Simulation summary

- calcite-type aluminum orthoborate, Al-site Zn, 1 in 8: PBE calculated widest gap near the Fermi level 5.954 eV, calculated gap between filled and empty levels 0.000 eV
- GeSi2 (space group Cm): HSE06 calculated widest gap near the Fermi level 1.130 eV, calculated gap between filled and empty levels 1.130 eV
- SeS (space group C2), neutral S-on-Se antisite (site 1 of 2), 24-atom cell: TPSS calculated widest gap near the Fermi level 1.155 eV, calculated gap between filled and empty levels 1.155 eV
- ScSbSeTe2, neutral Se-on-Sb antisite in a sheet, 35-atom cell: PBEsol calculated widest gap near the Fermi level 0.639 eV, calculated gap between filled and empty levels 0.000 eV
- ordered Sb2S1.5Te1.5, 2D sheet: HSE06@PBE calculated widest gap near the Fermi level 1.280 eV, calculated gap between filled and empty levels 1.280 eV
- Mg3ZnO4 (space group Pm-3m), Li substituting for Zn, 1 in 4: PBE calculated widest gap near the Fermi level 3.406 eV, calculated gap between filled and empty levels 0.000 eV
- trigonal ordered Si0.5Ge0.5 (space group P3m1), under +1.5% of biaxial strain in the (0001) plane ({111} on the underlying cubic axes): HSE06 calculated widest gap near the Fermi level 1.057 eV, calculated gap between filled and empty levels 1.057 eV; vs lab value: Si0.5Ge0.5 (alloy, amorphous): optical gap 1.43 eV (film, hydrogenated a-Si,Ge:H, about 50 at.% Ge, magnetron sputtered, Tauc plot)
- gallium(II) telluride, neutral antisite Te on the Ga sublattice (site 3 of 3) in a sheet, 36-atom cell: HSE03 (remark: doubtful) calculated widest gap near the Fermi level 0.792 eV
- Sr2NiMoO6 (space group I4/m), Fe substituting for Ni, 1 in 4: B3LYP (remark: doubtful: the run may have ended in a false, metastable or unconverged electronic or spin state) calculated widest gap near the Fermi level 2.502 eV, calculated gap between filled and empty levels 2.502 eV, net spin moment of the cell 6 μB, largest spin moment on one atom 1.689 μB; vs lab value: Sr2NiMoO6 (I4/m): band gap 2.1 eV (nanostructure, optical absorption)
- Cd3MgS2Se2 (space group Cmm2): HSE06@PBE calculated widest gap near the Fermi level 2.078 eV, calculated gap between filled and empty levels 2.078 eV
- K2Se (space group I4/mmm), Bi substituting for Se, under +1.5% of biaxial strain in the (001) plane, 1 in 8: r2SCAN+D3(BJ) calculated widest gap near the Fermi level 1.254 eV, calculated gap between filled and empty levels 0.000 eV
- rhombohedral ordered Sc0.5Ga0.5N (space group R-3m), neutral antisite N on the Ga sublattice, 28-atom cell: PBEsol calculated widest gap near the Fermi level 1.121 eV, calculated gap between filled and empty levels 1.121 eV
- orthorhombic ordered Ge0.75Si0.25O2 (space group Cmmm), Ge-site Bi (site 1 of 2), 1 in 6: HSE06 (remark: doubtful) calculated widest gap near the Fermi level 1.346 eV, net spin moment of the cell 0.000 μB, largest spin moment on one atom 0.000 μB
- rhombohedral Bi1 Fe1 O6 Sc2 (space group R3), Fe-site Co, 1 in 4: PBEsol calculated widest gap near the Fermi level 0.562 eV, calculated gap between filled and empty levels 0.029 eV
- cubic Ca1 Na3 Se4 Y1 (space group P-43m), Y-site Sr, 1 in 4: PBEsol calculated widest gap near the Fermi level 2.421 eV, calculated gap between filled and empty levels 0.000 eV
- trigonal ordered WS0.5Se1.5 (space group P3m1): r2SCAN0 calculated widest gap near the Fermi level 2.293 eV, calculated gap between filled and empty levels 2.293 eV